DFT results

tetragonal intermetallic Ti4NiAg in P4/mmm, tetragonal; r2SCAN; volume: 15.8 Å³ per atom
rhombohedral intermetallic BaMgZn2 in R3m, rhombohedral; vdW-DF-cx; volume: 26.3 Å³ per atom
orthorhombic rubidium platinum sulfide (Rb2Pt3S4) in Fmmm, orthorhombic, -1% isotropic strain within the (001) plane; LDA; volume: 23.0 Å³ per atom [measured: unstrained Rb2Pt3S4 (Fmmm): volume = 25.59 Å³/atom (diffraction)]
Rh3Ni7 in C2/m, +2% biaxial strain in the (100) plane; MACE-MPA-0 (machine-learned potential); energy relative to the unstrained cell: 11.32 meV/atom; mean in-plane stress, positive in tension: 7.312 GPa
monoclinic intermetallic Au8Zn2Al in C2/m, monoclinic; HSE06; volume: 16.7 Å³ per atom
chalcopyrite cadmium tin diphosphide, -1.5% isotropic strain within the (001) plane; SevenNet-l3i5 (machine-learned potential); volume: 25.9 Å³ per atom
rhombohedral intermetallic K5CuBi2 in R-3m, rhombohedral; HSE06; lattice constant a: 6.059 Å; lattice constant c: 28.85 Å; density: 3.676 g/cm³; mean distance to the nearest neighbour: 3.242 Å
hexagonal titanium manganese indium carbide (TiMnInC) in P63mc, hexagonal; r2SCAN; density of states within about 0.2 eV of the Fermi level: 0.426 states/eV per atom; spin polarisation near the Fermi level: 18.16 %; shear modulus (Hill average): 87.26 GPa; Young's modulus (Hill average): 203.1 GPa; elastic constant C11: 231.3 GPa; elastic constant C12: 46.96 GPa
monoclinic intermetallic FeCoPdNi in P2/m, monoclinic, -0.5% isotropic strain within the (001) plane; WC; net magnetic moment: 1.38 μB per atom [measured: unstrained FeCoPdNi (alloy, Fm-3m): saturation moment per atom = 1.453 μB (50 K, isothermal magnetization)]
tetragonal intermetallic MnNi6Zn in P4/mmm, tetragonal; MS1; calculated band gap: 0.00 eV
monoclinic strontium calcium sulfide (SrCaS4) in C2/m, monoclinic; TASK; mean electron effective mass: 0.37 electron masses
Hf2Zr2NbS10 in P3m1, -0.5% biaxial strain in the (0001) plane; r²SCAN+D3(BJ); volume: 21.6 Å³ per atom
karrooite (magnesium dititanate), +5.4% [010]/[100] shear strain; HSE06; calculated band gap: 4.42 eV [measured: unstrained MgTi2O5 (pseudobrookite, Cmcm): band gap = 3.4 eV]
orthorhombic SrLaLiSTe2 in Cmcm, orthorhombic; PET-OMAD-S (machine-learned potential) (remark: without LO-TO splitting); highest zone-center phonon frequency: 381 cm⁻¹
Ca2TaO3 in Immm, at 12 GPa; PET-OMat-S (machine-learned potential); volume: 11.6 Å³ per atom
trigonal GaAl2N2As in P3m1, trigonal; r2SCAN; lattice constant a: 3.372 Å; lattice constant c: 16.95 Å; density: 4.510 g/cm³; mean distance to the nearest neighbour: 2.010 Å; shortest distance from N to its first shell of neighbours: 1.898 Å; longest distance from N to its first shell of neighbours: 2.000 Å
tetragonal silver zinc vanadium oxide (AgZnVO4) in I-4, tetragonal; r²SCAN50; calculated band gap: 7.28 eV
hexagonal intermetallic CoNiSn in P-62m, hexagonal; MACE-MPA-0 (machine-learned potential); elastic constant C44: 44.49 GPa; Poisson's ratio (Hill average): 0.376; longitudinal speed of sound in a polycrystal: 4.554 km/s; transverse speed of sound in a polycrystal: 2.031 km/s; elastic Debye temperature: 281.4 K
tetragonal SnGeTe4 in P-42c, tetragonal; MACE-MPA-0 (machine-learned potential); formation energy: -0.08 eV per atom
tetragonal manganese ruthenium zinc carbide (Mn2RuZnC) in P4/mmm, tetragonal, constrained to the Mn2CoZnC lattice; vdW-DF2; density of states within about 0.2 eV of the Fermi level: 0.897 states/eV per atom; spin polarisation near the Fermi level: -21.98 %; largest spin moment on one atom: 2.499 μB
trigonal ScSiIO6 in P312, trigonal; PBEsol (remark: without LO-TO splitting); highest zone-center phonon frequency: 691 cm⁻¹
Ga3In4As4Sb3 in R3m, -2% biaxial strain in the (0001) plane; SOGGA11; volume: 28.2 Å³ per atom
NbWMoCo5 in Amm2; PBEsol; net magnetic moment: 0.10 μB per atom
trigonal intermetallic Fe2Ni7 in P-31m, trigonal; OFR2; calculated band gap: 0.00 eV
tetragonal intermetallic Co2Fe in I4/mcm, tetragonal; HSE06; calculated band gap: 0.00 eV
cristobalite-type germanium oxide in P41212, tetragonal, -2.4% uniaxial deformation along [110]; evGW0@r²SCAN; calculated smallest direct gap: 6.702 eV [measured: unstrained GeO2 (rutile, P42/mnm): band gap = 4.68 eV]
orthorhombic NaK3ZrSe2S2 in Cmm2, orthorhombic; vdW-DF-cx; formation energy: -1.27 eV per atom
tetragonal CrB in I41/amd, at 5 GPa; SevenNet-l3i5 (machine-learned potential); volume: 8.2 Å³ per atom [measured: CrB (Cmcm) at ambient pressure: volume = 8.55 Å³/atom (diffraction)]
ScFeBC in P4/nmm; MS2; net magnetic moment: 0.44 μB per atom
tetragonal LaAsO4 (lanthanum orthoarsenate) in I41/amd, tetragonal; MACE-MPA-0 (machine-learned potential); shear modulus (Hill average): 35.59 GPa; Young's modulus (Hill average): 96.39 GPa; elastic constant C11: 176.4 GPa; elastic constant C12: 41.31 GPa; elastic constant C13: 82.81 GPa; elastic constant C33: 264.1 GPa
rhombohedral YScCO in R-3m, rhombohedral; PBEsol; bulk modulus: 142 GPa
CuCd2AlTe4 in I-42m; PBEsol; bulk modulus: 48 GPa